Computed values

| formula | space group | case | functional | computed electronic band gap [eV] | observed |
|---|---|---|---|---|---|
| RuIn$_{3}$ | No. 136 | - | HSE06@PBE | 0.63 | - |
| SnGeSi$_{4}$ | No. 44 | - | HSE06@PBE | 0.90 | - |
| ordered GaP$_{0.5}$As$_{0.5}$ | No. 156 | +2.4% biaxial strain in the (0001) plane, other dimensions held | GW (G0W0@PBE) | 1.02 | unstrained GaP0.5As0.5 (alloy, F-43m): band gap = 2.0 eV (300 K) |
| PdSi (palladium monosilicide) | No. 198 | - | revPBE | 0.00 | PdSi (B31, Pnma): band gap = 0 eV (a metal, no gap) |
| CdS | P63/mmc | - | HSE06@PBE | 1.41 | CdS (P63mc): band gap = 2.4 eV (bulk) |
| SrMnCO$_{2}$ | No. 47 | - | HSEsol | 0.00 | - |
| Li$_{2}$VCrO$_{4}$ | No. 12 | - | DFT (r2SCAN) | 0.57 | - |
| CdTe | P63mc | - | HSE06@PBE | 1.45 | CdTe (β, F-43m): band gap = 1.44 eV (300 K) |